When monoclinic LiAlCl4 (Pc) is calculated with r2SCAN+rVV10, the heat of formation is -2.0 eV atom⁻¹.
When orthorhombic ZnIBr (Pmmn) is calculated with r2SCAN+D4, the heat of formation is -0.8 eV atom⁻¹.
When cubic SrRu2 (Fd-3m) is calculated with DFT-r2SCAN, the heat of formation is 0.3 eV atom⁻¹.
We ran DFT-r2SCAN on LaInSiS4 (Pna21) and found that its heat of formation is -1.4 eV atom⁻¹.
When monoclinic AsSeCl (P21/c) is calculated with HSE06+D3, the heat of formation is -0.4 eV atom⁻¹.
We ran r2SCAN+rVV10 on hexagonal NaScI3 (P6322) and found that its heat of formation is -1.3 eV atom⁻¹.
We ran r2SCAN+D4 on orthorhombic HgICl (Pmm2) and found that its heat of formation is -0.6 eV atom⁻¹.
When CaPb2O3 (Immm) is calculated with DFT-r2SCAN, the heat of formation is -1.7 eV atom⁻¹.
When K3CdAsTe (Pmc21) is calculated with DFT-r2SCAN, the heat of formation is -0.8 eV atom⁻¹.
We ran DFT-r2SCAN on tetragonal LaAlO3 (I4/mcm) and found that its heat of formation is -3.6 eV atom⁻¹. Measurements on LaAlO3 (perovskite, R-3c) find a formation enthalpy of -1801.6 kJ/mol (298 K).
When O2-LiCoO2 (P63mc) is calculated with r2SCAN+U, the heat of formation is -1.7 eV atom⁻¹. Measurements on LiCoO2 (R-3m) find a formation enthalpy of -679.6 kJ/mol, or -1.761 eV/atom (powder, 300 K).
When orthorhombic PrAcO2Te (Cmcm) is calculated with DFT-r2SCAN, the heat of formation is -3.2 eV atom⁻¹.
When Y3NiGa3Si2 (P-62m) is calculated with DFT-r2SCAN, the heat of formation is -0.7 eV atom⁻¹.
We ran DFT-r2SCAN on SrGa2Ge2O8 (P21/c) and found that its heat of formation is -2.2 eV atom⁻¹.
When tetragonal NaBF4 (I41/a) is calculated with DFT-HSE06, the heat of formation is -3.1 eV atom⁻¹. In experiments on NaBF4 (Cmcm), the formation enthalpy is -1844.7 kJ/mol (298 K).
When rhombohedral AgIrO2 (R-3m) is calculated with r2SCAN+rVV10, the heat of formation is -0.5 eV atom⁻¹.
We ran DFT-r2SCAN on hexagonal La2Mg3Zn (P63/mmc) and found that its heat of formation is -0.2 eV atom⁻¹.
We ran DFT-PBEsol on hexagonal Zr2Nb3Al (P63/mmc) and found that its heat of formation is -0.1 eV atom⁻¹.
We ran r2SCAN+rVV10 on Li2La3I5 (P-3m1) and found that its heat of formation is -1.3 eV atom⁻¹.
When tetragonal BaMnAsF (P4/nmm) is calculated with r2SCAN+rVV10, the heat of formation is -2.2 eV atom⁻¹.
When orthorhombic V2O5 (Pmc21) is calculated with DFT-r2SCAN, the heat of formation is -2.5 eV atom⁻¹. When V2O5 (Pmmn) is measured, the formation enthalpy is -1551 kJ/mol (powder, 298 K, standard enthalpy quoted from the CRC Handbook).
When monoclinic RbSbBr2F2 (P21/m) is calculated with DFT-r2SCAN, the heat of formation is -1.9 eV atom⁻¹.
When TlPaOCl4 (C2/m) is calculated with r2SCAN+rVV10, the heat of formation is -2.3 eV atom⁻¹.
When tetragonal Hg2Sn3F14 (I4/m) is calculated with DFT-r2SCAN, the heat of formation is -2.4 eV atom⁻¹.